Computed values

HfSe5(010) slab (space group Cmcm, no. 63) | r2SCAN+rVV10 | E_surf 0.14 J/m²
Ce3Cr2N6 (space group I4/mmm, no. 139) | r2SCAN meta-GGA | mean atomic volume 12.5 Å³ per atom
ScRu4Sn3 (space group I4/mmm, no. 139) | r2SCAN meta-GGA | ΔEf -0.38 eV per atom
WMo3Se8 (space group P-6m2, no. 187) | G0W0 with the Wannier-Mott model (from r2SCAN) (remark: estimated for the indirect exciton, with the direct one at 1.68 eV, and with the binding by the Wannier-Mott model) | calculated optical band gap (G0W0-BSE) 1.26 eV
RbZnScSe3 (space group Cmcm) | the study of doping limits (r2SCAN, against HSE06's band edges) | upper limit of the Fermi level under n-type doping, measured down from the CBM 0.41 eV | VBM-referenced Fermi energy at the hole-doping limit -0.29 eV | larger of the doping-limit offsets EC − E_lim(n) and E_lim(p) − EV 0.41 eV
HgZn7Te8O32 (space group C2) | r2SCANh | ΔEf -1.18 eV per atom
W6Mo (space group R-3, no. 148) | r2SCAN meta-GGA | ΔEf 0.00 eV per atom
AgNbO3 (space group C2/m, no. 12) | HSE06 hybrid DFT | calculated energy band gap 3.11 eV [experiment: AgNbO3 (Pbcm): optical gap 2.8 eV (roughly, at an unstated temperature, by optical absorption, on a polycrystal)]
HfZrN2 (space group R-3m, no. 166) | DFT-LDA | calculated energy band gap 0.00 eV
Pt2AgIn (space group P4/mmm, no. 123) | r2SCAN meta-GGA | B0 174 GPa
Ru2Ge3 (space group P-4c2) | r2SCANh | mean atomic volume 15.1 Å³ per atom [experiment: volume 14.76 Å³/atom (diffraction)]
B11 TiAu (space group P4/nmm, no. 129) | r2SCAN meta-GGA | mean atomic volume 16.8 Å³ per atom [experiment: TiAu (Pm-3m): volume 17.23 Å³/atom (diffraction)]